Computed values

compound; symmetry; theory; volume per atom [Å^3/atom]; measured
NaBiO2; #15; r²SCAN+rVV10; 15.1; volume = 15.60 Å³/atom (diffraction)
ordered Ga0.2Al0.8Sb; #160; r²SCAN; 29.3; -
Ti3Ni20B6; Fm-3m; r²SCAN; 9.8; -
NaSrMnH6; F-43m; r²SCAN; 11.3; -
ordered Sc0.25Al0.75N; #38; r²SCAN; 11.4; -
Be2C; Fm-3m; r²SCAN; 6.7; volume = 6.77 Å³/atom (diffraction)
Pd4CuIn; #12; r²SCAN; 15.2; -
La2Si5; #65; r²SCAN+rVV10; 21.8; -